First-principles data

AcHO2 (No. 4), La_Ac defect, 1 out of 8 by hybrid DFT (HSE06) -> theoretical widest gap near the Fermi level 5.110 eV, theoretical gap between filled and empty levels 5.110 eV
tin germanide SnGe2 (No. 74), (110) surface plane, 9.9-Å-thick slab passivated with hydrogen by vdW-DF3-opt2 -> ionization potential 4.80 eV
LaAg8Te6 (R-3), Sb substituting for Ag (7-fold site), 1 in 16 by DFT (PBEsol) -> substitution energy 0.49 eV
SrH4N2 (No. 141), (001) surface plane, thickness t = 13.6 Å by DFT (PBEsol) -> ionization potential 3.86 eV
TiNb intermetallic (No. 129), (110) surface plane, thickness t = 6.9 Å by DFT (PBEsol) -> work function 4.63 eV
rock-salt aluminum arsenide (No. 225) by DFT (LDA) -> volume 17.8 Å³ per atom [measured: AlAs (F-43m): volume 22.67 Å³/atom (diffraction)]
niobium molybdenum platinum silicide NbMo2Pt2Si6 (No. 8) by PET-OMAD-S (machine-learned potential) -> bulk modulus 192 GPa
Hf3Zr3Fe8In2 intermetallic (No. 8) by PET-OMat-S (machine-learned potential) -> transverse speed of sound in a polycrystal 2.840 km/s, elastic Debye temperature 378.6 K
MgZrRhAl (F-43m), Hg substituting for Al, 1 in 8 by hybrid DFT (HSE06) -> theoretical widest gap near the Fermi level 0.784 eV, theoretical gap between filled and empty levels 0.000 eV
PtIn2 (Fm-3m), Cd substituting for Pt, 12.5% Cd by DFT (r2SCAN) -> lattice constant a 6.458 Å, mean distance from the doped site to its 8 nearest neighbours 2.914 Å, change in volume per atom 2.175 %
Sc3AuAl2 intermetallic (No. 123) by PET-OMat-S (machine-learned potential) -> volume 19.5 Å³ per atom
CoPt2Cu intermetallic (No. 160), (11-20) surface plane, thickness t = 8.0 Å by r²SCAN+rVV10 -> density of states within about 0.2 eV of the Fermi level 0.700 states/eV per atom, largest spin moment on one atom 2.209 μB
Mo3S2Se3Te (No. 8), free-standing 2D crystal, thickness of 2 layers by rVV10 -> hole mass (harmonic mean over directions) 1.774 m_e
scandium hafnium antimonide ScHfSb (No. 129), Sn_Sb defect, 1 out of 8 by r²SCAN+SOC -> density of states within about 0.4 eV of the Fermi level 0.728 states/eV per atom
MgSbSe2Br (No. 12), (100) surface plane, thickness t = 13.0 Å by TASK -> ionization potential 5.67 eV
zirconium titanium platinum silicide ZrTi2PtSi4 (No. 6), Ag_Pt defect, 1 out of 4 by DFT (PBEsol) -> lattice constant a 4.933 Å, lattice constant b 3.684 Å, lattice constant c 6.880 Å, mean distance from the doped site to its 6 nearest neighbours 2.690 Å, change in volume per atom 1.809 %
InSbSnS (R3m), Hg substituting for In, 1 in 8 by WC -> theoretical gap between filled and empty levels 0.000 eV
TiSiC2 (No. 160), Hf_Ti defect (site 2 of 2), 1 out of 8 by DD-RSH-CAM -> theoretical widest gap near the Fermi level 1.550 eV, theoretical gap between filled and empty levels 1.550 eV
hafnium niobium carbide Hf5Nb4C6 (No. 1) by DFT (r2SCAN) (remark: doubtful: it includes the strain energy of another functional's geometry) -> energy of formation -0.87 eV per atom
CaHSBr (No. 186), Cl_Br defect, 1 out of 18 by r²SCAN+D4 -> substitution energy -0.34 eV
permingeatite (Cu3SbSe4), Te_Cu defect (site 2 of 2), 1 out of 12 by DFT (PBEsol) -> substitution energy 1.43 eV
Ni2Si (Pmmn), neutral Ni-on-Si antisite, 36-atom cell, Si-rich by DFT (PBEsol) -> defect formation energy 3.07 eV
Na2ScSbS4 (P2/m) by DFT (PBEsol) -> volume 21.1 Å³ per atom
Cd2CuP2O8 (No. 2) by hybrid DFT (HSE06) -> largest spin moment on one atom 0.773 μB
zirconium vanadium germanide ZrVGe (No. 139) by r²SCAN+rVV10 -> volume 16.7 Å³ per atom
Nb5Au intermetallic (No. 2) by DFT (r2SCAN) -> elastic Debye temperature 285.9 K
InSbTe3 (No. 62), free-standing 2D crystal, thickness of 3 layers by rVV10 -> ionization potential 5.10 eV
Co3NiCu3 (Imm2), (010) surface, 7.0 Å film by DFT (PBEsol) -> mean distance to the nearest neighbour 2.407 Å, distance between the film's outermost nuclei 5.293 Å, shortest distance between two atoms 2.318 Å
molybdenum nickel silicide MoNi2Si2 (No. 127), neutral Ni_Mo defect, 30-site supercell, all Δμ = 0 relative to the elemental phases by DFT (r2SCAN) -> defect formation energy 0.58 eV
vanadium molybdenum nitride VMoN (No. 129) by HSE12 -> theoretical band gap 0.00 eV
Cd3SSe2 (Cc) by DFT (r2SCAN) -> volume 27.7 Å³ per atom
Co3Ru3Ge2Si (No. 189) by DFT (PBEsol) -> density of states within about 0.4 eV of the Fermi level 1.125 states/eV per atom, spin polarisation near the Fermi level -42.69 %, largest spin moment on one atom 1.380 μB